First-principles data

Formula, Symmetry, Case, experiment, Method, Remark, Result
InB3P3Sb, R3m, -, -, DFT-r2SCAN, without LO-TO splitting, ω_max(Γ) 750 cm^-1
zinc-blende GaP, F-43m, -, volume = 20.24 Å³/atom (diffraction), MS-PBEl, -, volume per atom 20.7 Å3/atom
Ga5P3As2, Imm2, -, "GaAs0.4P0.6 (alloy, F-43m): band gap = 2.1 eV (300 K)", DFT-PBEsol, -, computed VBM–CBM gap 1.20 eV
Sc2S3, R-3c, -, -, PET-OMAD-S (machine-learned potential), -, volume per atom 20.6 Å3/atom
Zr6CN5, P4/mmm, -, -, DFT-PBEsol, without LO-TO splitting, ω_max(Γ) 567 cm^-1
CaCd2GeSi, I4mm, on the lattice of CaAg2GeSi, -, HSE12+SOC, -, computed VBM–CBM gap 0.00 eV
Rb2TlI3, Immm, -, -, DFT-r2SCAN, -, wavenumber of the lowest-lying optical phonon at the Brillouin zone centre (negative if imaginary) 25.03 cm^-1
AlB4N3P2, Imm2, -, -, GFN1-xTB (tight binding), doubtful, directional harmonic mean hole mass ⟨1/m_h*⟩⁻¹ 0.638 m₀
IBr, P21/c, at 1 GPa, "IBr (orthorhombic, Cmc21) at ambient pressure: density = 4.416 g/cm³ (279 K)", rVV10, -, a-axis length 11.87 Å; unit-cell parameter b 4.203 Å; c-axis length 12.80 Å; calculated density 4.991 g/cm³; average nearest-neighbour interatomic distance 2.694 Å; minimum first-shell coordination distance d_min of I 2.624 Å
Ge2SiN4, Imma, "-2.25% biaxial strain in the (001) plane, other dimensions held", -, PBE0, -, computed min. direct gap 4.646 eV
copper gallium aluminum oxide Cu2GaAlO4, P-3m1, at 4 GPa, "CuAl0.5Ga0.5O2 (alloy, R-3m) at ambient pressure: band gap = 2.84 eV (optical absorption)", DFT-HSE06, -, computed VBM–CBM gap 2.99 eV
Li4Zn4As3P, Cm, -, -, DFT-r2SCAN, -, E_form -0.60 eV per atom
TaGaSeCl4, C2, -, -, DFT-HSE06, -, computed min. direct gap 2.707 eV
Al5As2Sb3, R-3m, -3% biaxial strain in the (11-20) plane, -, DFT-PBEsol, without LO-TO splitting, ω_max(Γ) 297 cm^-1
double perovskite Sr2AlTaO6, Fm-3m, -1.2% uniaxial strain along [001], -, HSE06+BSE, -, E_b (lowest direct exciton) 0.663 eV; BSE refractive index at 589 nm 2.115
ZnHg3S4, Amm2, -, -, vdW-DF3-opt2, -, mixing energy relative to ZnS and HgS in the P42/mnm structure 20.98 meV atom⁻¹